Computed values

crystal	symmetry	system	method	remark	K$_0$ [GPa]	experiment
rhombohedral PbZnTe$_2$	R-3m	-	PBEsol	-	53	-
monoclinic ScCu$_3$In$_2$O$_6$	C2/m	-	MACE-MPA-0 (machine-learned potential)	-	115	-
Cs4RhCuC4	P-3m1	-	PET-OMat-S (machine-learned potential)	-	30	-
CuGaW2O8	P2	-	PBEsol	-	174	-
delafossite ScAgO2	R-3m	-	optB88-vdW	-	129	-
cubic Te	Pm-3m	-	LDA	-	62	Te (hexagonal, P3121): bulk modulus 23.02 GPa
hexagonal NbP	P-6m2	-	PET-OMat-S (machine-learned potential)	-	184	NbP (I41md): bulk modulus 207 GPa (synchrotron XRD in a diamond anvil cell)
FeCo2S4	Fd-3m	-	MACE-MPA-0 (machine-learned potential)	-	152	-
trigonal CdBe$_3$S$_3$Se	P3m1	-	PET-MAD-S 1.6+D3(BJ) (machine-learned potential)	-	79	-
monoclinic Y$_6$ScInN$_8$	C2/m	-	SevenNet-0 (machine-learned potential)	-	157	-
delta-NbN	-	-	PBE	-	309	bulk modulus 319 GPa (on a polycrystal)
trigonal Cd$_3$HgSTe$_3$	P3m1	-	PET-OMat-S (machine-learned potential)	-	37	-
Cd₇SeSTe₅	Cm	-	PET-MAD-S 1.6 (machine-learned potential)	-	41	-
tetragonal Li$_6$BiAs	P4/mmm	-	MACE-MPA-0 (machine-learned potential)	-	30	-
monoclinic W$_3$Hf$_4$MoSi$_8$	Pm	-	MACE-MPA-0 (machine-learned potential)	doubtful: it relaxed to a cell whose proportions differ from the given one's by over 8%	186	-
bcc W	-	-	PBE	-	305	bulk modulus 311 GPa (bcc, single crystal, 300 K, adiabatic)
trigonal GaAl$_2$Sb$_3$	P3m1	-	LDA	-	56	-
TaSi5Ge6	C2	-	PET-OMAD-S (machine-learned potential)	-	76	-
rhombohedral MgSnCSe	R3m	-	LDA	-	52	-
tetragonal NiF$_2$	P4$_2$/mnm	on the lattice of MnF2	PBE	-	37	unstrained NiF2 (rutile, P42/mnm): bulk modulus 120.71 GPa (300 K, adiabatic, Hill average from single-crystal elastic constants, ultrasonic pulse)
monoclinic InGa$_5$Sb$_2$As$_4$	Pm	-	PET-OMAD-S (machine-learned potential)	-	54	-
rock-salt GeC	-	-	PET-MAD-S 1.6 (machine-learned potential)	-	148	-
rhombohedral Cs$_4$SnGeBr$_{12}$	R-3m	-	SevenNet-0 (machine-learned potential)	-	8	-
LiPSe2	Cc	-	r2SCAN+D3(BJ)	-	26	-
rhombohedral Mo$_2$RhNiAl$_4$	R-3m	-	MACE-MPA-0 (machine-learned potential)	-	176	-
cubic PbNbO$_3$	Pm-3m	-	LDA	-	210	-
Ba2LaNbO6	Fm-3m	on the lattice of Ba2YNbO6	PBE	-	173	-
hcp Ag	P63/mmc	started as hcp	LDA	-	134	Ag (Fm-3m): bulk modulus 105 GPa
cubic Li$_3$Sb	Fm-3m	on the lattice of Li3Bi	PET-OMat-S (machine-learned potential)	-	23	-
hexagonal BaBr$_2$	P-62m	on the lattice of BaCl2	PBEsol	-	61	unstrained BaBr2 (Pnma): bulk modulus 38.6 GPa
In4GaNSb4	Cm	-	MACE-MPA-0 (machine-learned potential)	-	47	-
ZnIn2GeO6	R-3	-	SevenNet-l3i5 (machine-learned potential)	-	130	-